| Compound | Symmetry | System | Method | Remark | Highest Γ-point phonon frequency [cm⁻¹] | measured |
|---|---|---|---|---|---|---|
| LiSr2CuO4 | P4/mmm | - | SevenNet-0 (machine-learned potential) | without LO-TO splitting | 496 | - |
| zinc-blende cadmium(II) telluride | - | pressurized to 1 GPa | PET-OMAD-S (machine-learned potential) | without LO-TO splitting | 150 | CdTe (F-43m) at ambient pressure: highest zone-centre phonon = 141 cm⁻¹ (Raman scattering) |
| AsTe | I4/mmm | - | DFT-LDA | without LO-TO splitting | 205 | - |
| ZrTeHI | R3m | - | HSE06+D3 | without LO-TO splitting | 979 | - |